Calculated properties

## TiGa2 (space group Cmcm)
r2SCAN results
total magnetic moment per atom: 0.00 μB per atom

## MgNiF₆ (space group R3̄)
r2SCAN results
total magnetic moment per atom: 0.00 μB per atom

## CsP₂N₃F₂ (space group P31m)
r2SCAN+rVV10 results
total magnetic moment per atom: 0.00 μB per atom

## TaCoIr₆ (space group Fm3̄m)
r2SCAN results
total magnetic moment per atom: 0.00 μB per atom

## bcc Sn (space group Im3̄m)
r2SCAN results
total magnetic moment per atom: 0.00 μB per atom

## Sc₂NiGa₈ (space group P4/mmm)
r2SCAN results
total magnetic moment per atom: 0.00 μB per atom

## LaAsOSe₂ (space group P2₁/m)
r2SCAN results
total magnetic moment per atom: 0.00 μB per atom

## K₃BF₆ (space group Fm3̄m)
r2SCAN0 results
total magnetic moment per atom: 0.00 μB per atom

## Mn₂(CN₂)N (space group R3̄m)
r2SCAN results
total magnetic moment per atom: 0.00 μB per atom

## Rb₂PdH₆ (space group Fm3̄m)
r2SCAN+rVV10 results
total magnetic moment per atom: 0.00 μB per atom

## Na₅Co₂F₁₂ (space group P1̄)
r2SCAN+U results
remark: the magnetic order is undecided
total magnetic moment per atom: 0.16 μB per atom

## RaBaFe4O8 (space group P-31m)
r2SCAN+U results
total magnetic moment per atom: 0.00 μB per atom

## Cu2Sb-type MnAlGe (space group P4/nmm)
r2SCAN results
total magnetic moment per atom: 0.80 μB per atom
experiment: net moment = 0.567 μB/atom (extrapolated to 0 K, by magnetisation measurements, on a single crystal)

## CsK2P (space group P-3m1)
r2SCAN+rVV10 results
total magnetic moment per atom: 0.00 μB per atom

## Cs₂OsO₄Cl₂ (space group P4̄)
r2SCAN+rVV10 results
total magnetic moment per atom: 0.00 μB per atom

## NaEuPS₄ (space group Ama2)
r2SCAN results
remark: the magnetic order is undecided
total magnetic moment per atom: 1.00 μB per atom

## RuSn (space group P2₁3)
r2SCAN results
total magnetic moment per atom: 0.00 μB per atom

## Li₃AgC₄ (space group C2/m)
r2SCAN results
total magnetic moment per atom: 0.00 μB per atom

## K₂Pt₃ (space group P6₃/mmc)
r2SCAN+rVV10 results
total magnetic moment per atom: 0.00 μB per atom

## FeMoO₄ (space group I4₁md)
PBE+U results
total magnetic moment per atom: 0.00 μB per atom

## La₂Ag₂O₂Br₅ (space group C2/m)
r2SCAN results
total magnetic moment per atom: 0.00 μB per atom

## Th2OsCl2 (space group P-3m1)
r2SCAN+rVV10 results
total magnetic moment per atom: 0.00 μB per atom

## Ag₂CuNbSe₄ (space group I4̄)
vdW-DF-cx results
total magnetic moment per atom: 0.00 μB per atom

## LaAgSe2 (space group Amm2)
HSEsol results
total magnetic moment per atom: 0.00 μB per atom

## Mo₃MnCo₂B₄ (space group Pmm2)
r2SCAN results
total magnetic moment per atom: 0.18 μB per atom

## LiH (space group Fm-3m)
r2SCAN results
total magnetic moment per atom: 0.00 μB per atom

## Tl₂CdSnSe₄ (space group P4/nbm)
r2SCAN+rVV10 results
total magnetic moment per atom: 0.00 μB per atom

## NiAl₂ (space group P6̄2m)
r2SCAN results
total magnetic moment per atom: 0.00 μB per atom

## FeB-type YNi
PBE results
total magnetic moment per atom: 0.00 μB per atom

## Ruddlesden-Popper Sr₃Fe₂O₇
r2SCAN+U results
total magnetic moment per atom: 0.67 μB per atom

## BeClF (space group Cmc2₁)
r2SCANh results
total magnetic moment per atom: 0.00 μB per atom

## ThUC4 (space group P4/mmm)
r2SCAN results
total magnetic moment per atom: 0.00 μB per atom